Compound	Space group	System	Method	Remark	Result	observed
KAs	P212121	(001) surface, 17.3 Å film	DFT-HSE06	-	IP 2.20 eV	-
SnGaBa2As	P-1	neutral vacant Ba site (10-fold site), 30-atom supercell	DFT-r2SCAN	-	displacement d_max of the most displaced host atom 0.264 Å	-
AlAu4Pd	Amm2	-	r²SCAN+rVV10	-	density of states within about 0.4 eV of the Fermi energy 0.316 states/eV per atom	-
dizirconium silicide (Zr2Si)	I4/mmm	(001)-oriented surface, 7.6 Å thick film	r²SCAN+SOC	-	WF 3.18 eV	-
Sr2HfPbO6	P21/c	(010) surface, 11.8 Å film	TPSS	-	conduction band minimum below the vacuum level 3.92 eV	-
Nb3V2W3	Cmmm	-	MACE-MPA-0 (machine-learned potential)	-	average volume per atom 16.3 A^3/atom	-
Pt5S5Se3Te2	P3m1	I substituting for Se (site 1 of 3), 1 in 9	DFT-r2SCAN	doubtful: it includes the strain energy of another functional's geometry	substitution energy E_sub 0.73 eV	-
MnFe2Co	Pmm2	(110) surface, 7.9 Å film	DFT-r2SCAN	-	average nearest-neighbor distance ⟨dNN⟩ 2.404 Å; geometric slab thickness excluding atomic radii 6.988 Å; minimum atomic pair distance r_min 2.357 Å	-
Al5InAs5Sb	Pm	substitutional S on the As site (site 2 of 5), substituted fraction x = 1/20	DFT-r2SCAN	-	a-axis length 5.781 Å; cell length b 4.116 Å; length of lattice vector c 12.40 Å; ⟨dNN⟩ (dopant site, 4-fold coordination) 2.551 Å; change in average atomic volume -0.464 %	-
honeycomb lithium iridate	-	-	DFT-PBEsol	-	calculated minimum direct energy gap 0.294 eV	band gap 0.34 eV (optical conductivity onset)
Cu3RhZr4	R-3m	-	DFT-r2SCAN	-	density of states within about 0.4 eV of the Fermi energy 0.831 states/eV per atom	-
PdLa3	Cmcm	neutral La self-interstitial, 24-atom supercell	DFT (LDA)	-	density of states within about 0.4 eV of the Fermi energy 1.274 states/eV per atom	-
bct tin(101)	I4/mmm	12.8 Å thick film	PET-MAD-S 1.6 (machine-learned potential)	-	E_surf 0.36 J m-2	Sn (phase not stated): mean surface energy 0.68 J/m² (at melting point)
Sc2SbTe	P4/mmm	substitutional Se on the Te site, substituted fraction x = 1/8	DFT-r2SCAN	-	a-axis length 4.142 Å; length of lattice vector c 5.857 Å; ⟨dNN⟩ (dopant site, 6-fold coordination) 2.760 Å; change in average atomic volume -1.140 %	-
MgLi2I4	Cmmm	-	HSE12s	-	calculated largest energy gap near the Fermi level 4.314 eV; calculated HOMO-LUMO energy gap ΔEHL 4.314 eV	-
SnIr2LaGe	P4/nmm	substitutional In on the Ge site, substituted fraction x = 1/8	optB88-vdW	doubtful: it includes the strain energy of another functional's geometry	substitution energy E_sub 0.72 eV	-